DFT results

When HfZrTi6Ge4 (space group Amm2) is calculated with optB86b-vdW, the D(E) averaged from about 0.4 eV below to about 0.4 eV above E$_F$ is 0.982 states/eV per atom. When Co$_5$Si (space group #65) is calculated with BEEF-vdW, the D(E) averaged from about 0.2 eV below to about 0.2 eV above E$_F$ is 1.206 states/eV per atom, the spin polarization P close to the Fermi level is -62.60 % and the largest atomic spin magnetic moment is 1.463 μB. We ran PBEsol+SOC on Sr$_2$ScPt$_4$Ga$_3$ (space group #115) and found that its calculated band gap is 0.00 eV. We ran HSE on Lu$_2$Ge$_2$O$_5$ (space group #164) and found that its calculated band gap is 1.29 eV. We ran PET-OMat-S (machine-learned potential) on LaIr$_2$Ga$_2$ (space group #129) (remark: without LO-TO splitting) and found that its highest-frequency Γ mode without LO–TO splitting is 241 cm⁻¹. We ran HISS on CaMg$_3$La$_2$Pt$_4$ (space group #21) and found that its calculated band gap is 0.00 eV. We ran r²SCAN on HfNi$_6$Ge$_6$ (space group #191) (-1.5% (0001) biaxial strain) and found that its unit-cell edge length a is 4.992 Å, its c lattice constant is 7.784 Å, its mass density is 9.552 g/cc, its mean nearest-neighbor separation is 2.449 Å, its shortest Ni–X distance (X in the first shell) is 2.420 Å and its maximum first-shell bond length around nickel is 2.593 Å. We ran WC on ErTiSi (space group #129) and found that its magnetization M is 0.91 μ_B/atom. We ran GGA-PBEsol on SrMoO$_4$ (space group #15) (lattice fixed to that of HgMoO$_4$) and found that its CBM effective mass is 1.80 m_0. We ran GGA-PBEsol on Pd$_4$Cu$_3$Ga (space group #47) and found that its mean atomic volume is 13.2 Å^3/atom. We ran r2SCAN+rVV10 on W$_3$C (space group #62) and found that its mean atomic volume is 12.9 Å^3/atom. We ran GGA-PBEsol on NaInMoF$_6$ (space group #149) and found that its mass density is 3.666 g/cc, its mean nearest-neighbor separation is 2.083 Å, its unit-cell edge length a is 5.797 Å, its c lattice constant is 5.412 Å and its avg. NN distance at the Mo site (6 neighbors) is 1.962 Å. When CrNi$_5$ (space group #123) is calculated with MEAM (force field), the bulk modulus K is 185 GPa. When LuAgS2 (space group I41md) (at 3 GPa) is calculated with HSE, the unit-cell edge length a is 5.306 Å, the c lattice constant is 11.63 Å, the mass density is 7.040 g/cc, the mean nearest-neighbor separation is 2.650 Å, the shortest Lu–X distance (X in the first shell) is 2.642 Å and the maximum first-shell bond length around lutetium is 2.683 Å. When C4H4O2 (space group P-1) (at 2 GPa) is calculated with HSE06+D3, the mean atomic volume is 9.0 Å^3/atom. Measurements on C4H4O2 (P-1) at ambient pressure find a volume of 10.39 Å³/atom (118 K, diffraction). We ran GGA-PBEsol on CO$_2$ (space group #136) and found that its calculated lowest direct band-gap energy E$_{dir}$ is 7.214 eV.